{"compound": "ζ-V2O5", "space_group": "C2/m, #12", "method": "r²SCAN+D4", "calculated Eg^dir [eV]": 2.09, "measured": "V2O5 (Pmmn): smallest direct gap = 2.3 eV (powder, diffuse reflectance)"}
{"compound": "GeSiHCl", "space_group": "P3m1, #156", "method": "r²SCAN", "compression modulus [GPa]": 18}
{"compound": "2H-CuAlO2", "space_group": "P63/mmc", "system": "(10-10) surface", "method": "r²SCAN+U", "specific surface energy [J/m2]": 1.15}
{"compound": "MoN(011) surface", "space_group": "Pnma, #62", "system": "slab: large", "method": "RPBE", "CO adsorption energy using the revised PBE functional of Hammer, Hansen and Nørskov [eV]": -0.94}
{"compound": "Tl2TeO6", "space_group": "P321, #150", "method": "r²SCAN", "net magnetic moment μ [Bohr magnetons per atom]": 0.00}
{"compound": "Fe3Mn2O2", "space_group": "I4/mmm, #139", "method": "r²SCAN", "E_f [eV/atom]": -0.91}
{"compound": "K6Rb6Cs2Si4Te3F24(0001) surface", "space_group": "R-3m, #166", "method": "r²SCAN", "remark": "about 0.8 eV more on a face of like energy", "electron affinity at the semilocal level [eV]": -0.07, "ionization energy (IE) calculated with a semilocal XC functional [eV]": 2.63}
{"compound": "Heusler SnTiPd2(110) surface", "space_group": "Fm-3m, #225", "method": "r²SCAN", "work function φ [eV]": 4.42}
{"compound": "GaInN2", "space_group": "P-4m2, #115", "method": "r²SCAN", "ρ_calc [g/cm3]": 6.60, "decomposition energy (negative if stable) [meV per atom]": 56, "E_coh [eV/atom]": 4.02}
{"compound": "ScNi2NaO6(001) surface", "space_group": "C2/m, #12", "system": "NM calculation", "method": "r²SCAN+U+rVV10", "ionization potential [eV]": 4.92}
{"compound": "Sb2O3", "space_group": "P21/m, #11", "method": "r²SCAN", "net magnetic moment μ [Bohr magnetons per atom]": 0.00}
{"compound": "Mg2MnNi2Cu", "space_group": "Cmcm", "system": "(021) surface", "method": "r²SCAN", "work function φ [eV]": 3.63}
{"compound": "Ac4PoTe5", "space_group": "Pmc21, #26", "method": "r²SCAN+rVV10", "ρ_calc [g/cm3]": 7.69, "decomposition energy (negative if stable) [meV per atom]": 4, "E_coh [eV/atom]": 4.90}
{"compound": "GaMg2NaTe4(110) surface", "space_group": "C2/m, #12", "method": "r²SCAN+rVV10", "specific surface energy [J/m2]": 0.33}
{"compound": "Cs2TeO4", "space_group": "Pnma", "method": "r²SCAN+rVV10", "compression modulus [GPa]": 25}
{"compound": "BN", "space_group": "P-6m2", "method": "HSE", "calculated Eg^dir [eV]": 5.00, "measured": "BN (hexagonal layered, P63/mmc): smallest direct gap = 6.36 eV (film, 300 K, photocurrent excitation spectroscopy)"}